We ran r²SCAN+D3(BJ) on Ta2Mo2Se7Te [Pm] and found that its a is 5.908 angstrom, its lattice parameter b is 3.407 angstrom and its length of lattice vector c is 13.07 angstrom.
When a substitutional iodine impurity at the tellurium site (ITe) (site 1 of 3) in MgCd5Te6 [P-4m2] (1 in 12) is calculated with DFT (r2SCAN), the a is 4.670 angstrom, the length of lattice vector c is 19.76 angstrom, the average of the 4 shortest interatomic distances from the doping site is 3.075 angstrom and the relative variation of the volume per atom is 2.584 %.
When a substitutional tantalum impurity at the nickel site (TaNi) in Ba3NiO4 [R-3c] (1 in 4) is calculated with DFT (r2SCAN), the a is 7.892 angstrom, the length of lattice vector c is 16.82 angstrom, the average of the 3 shortest interatomic distances from the doping site is 1.841 angstrom and the relative variation of the volume per atom is 2.547 %.
We ran r²SCAN+D3(BJ) on a substitutional arsenic impurity at the selenium site (As_Se) (site 2 of 3) in NiV2Se6 [C2/m] (1 in 18) and found that its a is 12.34 angstrom, its lattice parameter b is 3.193 angstrom, its length of lattice vector c is 10.02 angstrom, its average of the 3 shortest interatomic distances from the doping site is 2.444 angstrom and its relative variation of the volume per atom is -0.851 %.
When In substituting for Co (site 1 of 2) in Co3Se4O10Cl2 [C2/m] (1 in 6) is calculated with DFT (r2SCAN), the a is 7.301 angstrom, the lattice parameter b is 14.09 angstrom, the length of lattice vector c is 5.875 angstrom, the average of the 4 shortest interatomic distances from the doping site is 2.191 angstrom and the relative variation of the volume per atom is 2.406 %.
We ran DFT (r2SCAN) on a substitutional lutetium impurity at the calcium site (LuCa) (site 1 of 2) in NaCa2AgBr6 [R3] (1 in 6) and found that its a is 7.373 angstrom, its length of lattice vector c is 19.46 angstrom, its average of the 6 shortest interatomic distances from the doping site is 2.753 angstrom and its relative variation of the volume per atom is 0.355 %.
When La2YLuO6 [P21/c] is calculated with hybrid DFT (HSE06), the a is 5.838 angstrom, the lattice parameter b is 6.040 angstrom and the length of lattice vector c is 10.28 angstrom.
When a substitutional zirconium impurity at the vanadium site (Zr_V) (12-fold site) in V3Mo3B4 [C2] (1 in 9) is calculated with DFT (PBEsol), the a is 8.276 angstrom, the lattice parameter b is 8.312 angstrom, the length of lattice vector c is 3.094 angstrom, the average of the 12 shortest interatomic distances from the doping site is 2.612 angstrom and the relative variation of the volume per atom is 2.467 %.
We ran DFT (r2SCAN) on Fe11Co2Pt2Ni [Pmm2] and found that its a is 4.098 angstrom, its lattice parameter b is 5.831 angstrom and its length of lattice vector c is 8.239 angstrom.
When Ta4CuTe4Se4 [F-43m] is calculated with DFT (r2SCAN), the a is 10.86 angstrom.
When Co2Si-type Pd2Sn is calculated with DFT (r2SCAN), the a is 5.669 angstrom, the lattice parameter b is 4.368 angstrom, the length of lattice vector c is 8.169 angstrom, the density is 10.89 g/cm^3, the mean NN distance is 2.701 angstrom and the smallest interatomic separation is 2.688 angstrom. Experimentally, it has a = 5.662 Å (X-ray diffraction, on the paper's own axes) and a density of 11.08 g/cm³ (paolovite, calculated from cell, X-ray).
We ran DFT (r2SCAN) on TaRhCu2 [I-4m2] and found that its a is 3.761 angstrom and its length of lattice vector c is 7.663 angstrom.
We ran DFT (r2SCAN) on a substitutional molybdenum impurity at the niobium site (MoNb) in orthorhombic perovskite KNbO3 (1 in 6) and found that its a is 3.974 angstrom, its lattice parameter b is 5.663 angstrom, its length of lattice vector c is 5.664 angstrom, its average of the 6 shortest interatomic distances from the doping site is 1.955 angstrom and its relative variation of the volume per atom is -2.064 %.
When a substitutional sulfur impurity at the phosphorus site (SP) (6-fold site) in RbKAuP [Amm2] (1 in 8) is calculated with DFT (r2SCAN), the a is 6.217 angstrom, the lattice parameter b is 9.993 angstrom, the length of lattice vector c is 7.564 angstrom, the average of the 2 shortest interatomic distances from the doping site is 2.503 angstrom and the relative variation of the volume per atom is -1.322 %.
When a substitutional hafnium impurity at the titanium site (HfTi) in A15 Ti3Ir (1 in 24) is calculated with DFT (r2SCAN), the a is 5.013 angstrom, the average of the 14 shortest interatomic distances from the doping site is 2.951 angstrom and the relative variation of the volume per atom is 1.033 %.
We ran DFT (PBEsol) on YIrO5 [C2/c] and found that its a is 8.896 angstrom, its lattice parameter b is 6.436 angstrom and its length of lattice vector c is 7.343 angstrom.